Calculated properties

According to PET-OMAD-S (machine-learned potential), HfTi3Si4 in Pmmm has a volume of 14.9 Å³/atom.
According to PET-OMat-S (machine-learned potential), TaNbRu₅Pt in Pmm2 has a volume of 14.9 Å³/atom.
At the GGA-PBE level, RuNiAl₂ in P4mm shows a volume of 12.9 Å³/atom.
At the r²SCAN level, ordered Hf₀.₂₅Ti₀.₂₅Zr₀.₅O₂ in P-1 shows a volume of 12.1 Å³/atom.
According to GGA-PBEsol, SrReSbBi in I4/mmm has a volume of 25.9 Å³/atom.
According to SevenNet-l3i5 (machine-learned potential), Fe₂Ni₅ in C2/m has a volume of 11.0 Å³/atom.
At the GGA-PBEsol level, Hf₄CoIr₃Sb₄ in P-43m shows a volume of 19.9 Å³/atom.
At the PET-OMat-S (machine-learned potential) level, NiFeOS in R3m (remark: doubtful: it relaxed to a cell whose proportions differ from the given one's by over 8%) shows a volume of 13.0 Å³/atom.
According to GGA-PBE, InYAlN₃ in P2₁ has a volume of 14.7 Å³/atom.
According to GGA-PBEsol, CsAgGe₂Cl₆ in P4/mmm has a volume of 27.0 Å³/atom.
At the PET-OMat-S (machine-learned potential) level, T2-Ta₅B₂Si shows a volume of 14.1 Å³/atom.
According to GGA-PBEsol, ordered W₀.₇₅Mo₀.₂₅ in Pm-3n has a volume of 15.8 Å³/atom.
At the SevenNet-0 (machine-learned potential) level, IrCo₅ in C2/m ([100] axis strained uniaxially by +1%) shows a volume of 11.5 Å³/atom.
Experimentally, BaTiO3 (Pm-3m) has a volume of 12.89 Å³/atom (diffraction). At the r²SCAN level, cubic BTO in Pm-3m shows a volume of 12.9 Å³/atom.
According to PET-OMat-S (machine-learned potential), W₃Mo₃Co₇ in R3m ([0001] axis strained uniaxially by +3%) has a volume of 13.0 Å³/atom.
At the MACE-MPA-0 (machine-learned potential) level, tetragonal potassium hexabromostannate ((001) plane strained biaxially by -1.2%) shows a volume of 35.7 Å³/atom.
Experimentally, Pt (Fm-3m) has a volume of 15.09 Å³/atom (diffraction). At the GFN1-xTB (tight binding) level, platinum shows a volume of 17.3 Å³/atom.
Experimentally, Hg3S2Cl2 (I213) at ambient pressure has a volume of 25.52 Å³/atom (diffraction). At the PET-OMAD-S (machine-learned potential) level, corderoite (Hg₃S₂Cl₂) in I2₁3 (pressurized to 2 GPa) shows a volume of 24.1 Å³/atom.
At the GGA-PBEsol level, Na₂VNbO₆ in Fm-3m shows a volume of 11.2 Å³/atom.
In the lab, PbZrO3 (Pbam) shows a volume of 14.25 Å³/atom (300 K, diffraction). At the MACE-MPA-0 (machine-learned potential) level, PbZrO3 in P4mm shows a volume of 15.2 Å³/atom.
In the lab, ZnSiO3 (C2/c) shows a volume of 11.05 Å³/atom (diffraction). At the PET-MAD-S 1.6+D3(BJ) (machine-learned potential) level, zinc metasilicate in C2/m shows a volume of 9.3 Å³/atom.
At the GGA-PBEsol level, L12 LuAl₃ ((001) plane strained biaxially by -1%) shows a volume of 17.8 Å³/atom.
At the rigid-ion Morse (force field) level, Sr₂SnTiO₆ in Fm-3m shows a volume of 12.7 Å³/atom.
According to MACE-MPA-0+D3(BJ) (machine-learned potential), ordered In₀.₂₅Ga₀.₂₅Al₀.₅N in Pmm2 has a volume of 11.8 Å³/atom.
According to GFN1-xTB (tight binding), Sn₃Ge₄C in P3m1 ((10-10) plane strained biaxially by -1.5%) has a volume of 23.1 Å³/atom.
Experimentally, unstrained VFe2Sn (Fm-3m) has a volume of 13.23 Å³/atom (diffraction). At the SevenNet-l3i5 (machine-learned potential) level, VFe₂Sn in I4/mmm ((100) plane strained biaxially by +1%) shows a volume of 13.5 Å³/atom.
At the GGA-PBEsol level, NbReB in Fmmm ([001] axis strained uniaxially by +3%) shows a volume of 12.4 Å³/atom.
According to GGA-PBEsol, ordered CdS₀.₅Se₀.₅ in P-6m2 has a volume of 21.4 Å³/atom.
At the DFT-LDA level, LaBiAl₂O₆ in P4/nbm shows a volume of 10.5 Å³/atom.
According to PBE+D3(BJ), ordered Sn₀.₃₇₅Ge₀.₃₇₅Si₀.₂₅ in Pmm2 ([010] axis strained uniaxially by -1%) has a volume of 26.7 Å³/atom.
According to r²SCAN, Tl₃SbS₃ in R3m ([11-20] axis strained uniaxially by +2.25%) has a volume of 29.3 Å³/atom.
At the GGA-PBEsol level, ThAl₂C in R-3m (remark: doubtful: it relaxed to a cell whose proportions differ from the given one's by over 8%) shows a volume of 18.5 Å³/atom.